tetragonal PdCu₂Al₃ (P4/mmm, tetragonal), +1.6% biaxial strain in the (001) plane by r²SCAN-L → mean atomic volume 13.6 Å3/atom
monoclinic SnGe₅ (Cm, monoclinic), at 1 GPa by GFN1-xTB (tight binding) → mean atomic volume 25.1 Å3/atom
orthorhombic WMo₃S₂Te₆ (Imm2, orthorhombic), +0.5% biaxial strain in the (010) plane by r²SCAN+rVV10 → mean atomic volume 24.3 Å3/atom
rhombohedral Y₂IrCo₃ (R-3m, rhombohedral) by PBEsol (remark: doubtful: it relaxed to a cell whose proportions differ from the given one's by over 8%) → mean atomic volume 15.3 Å3/atom
tetragonal CaTiPt₆ (P4/mmm, tetragonal) by PBEsol → mean atomic volume 15.5 Å3/atom
tetragonal RbAgC₂ (P4₂/mmc, tetragonal) by r²SCAN → mean atomic volume 26.9 Å3/atom
monoclinic Ta₃NbO₁₀ (Cm, monoclinic), +1.6% biaxial strain in the (001) plane by r²SCAN → mean atomic volume 14.2 Å3/atom
Mg2GeO4 (I-42d), -1.5% biaxial strain in the (001) plane by PET-MAD-S 1.6 (machine-learned potential) → mean atomic volume 11.9 Å3/atom; vs measured: unstrained Mg2GeO4 (Fd-3m): volume 10.01 Å³/atom (diffraction)
triclinic Mg₄Sn₃GeN₈ (P1, triclinic) by PET-MAD-S 1.6 (machine-learned potential) → mean atomic volume 13.4 Å3/atom
rhombohedral CsIF₂ (R-3m, rhombohedral) by PET-MAD-S 1.6 (machine-learned potential) → mean atomic volume 33.1 Å3/atom
tetragonal IrCo₃Al₄ (P4/mmm, tetragonal) by optB88-vdW → mean atomic volume 12.3 Å3/atom
dolomite (CaMgC₂O₆), -0.8% uniaxial strain along [11-20] by PET-OMAD-S (machine-learned potential) → mean atomic volume 10.6 Å3/atom; vs measured: unstrained CaMgC2O6 (R-3): volume 10.71 Å³/atom (diffraction)
tetragonal Mn₃FeAl₄ (P4/mmm, tetragonal) by PBEsol → mean atomic volume 12.2 Å3/atom
Na3TaSe4 (I-42m) by PBEsol → mean atomic volume 31.9 Å3/atom
cubic W₃Au (Pm-3n, cubic), +0.8% uniaxial strain along [111] by EAM (force field) → mean atomic volume 17.1 Å3/atom
rhombohedral CuGaSi₂O₆ (R3, rhombohedral), -2% biaxial strain in the (0001) plane by BLYP → mean atomic volume 9.4 Å3/atom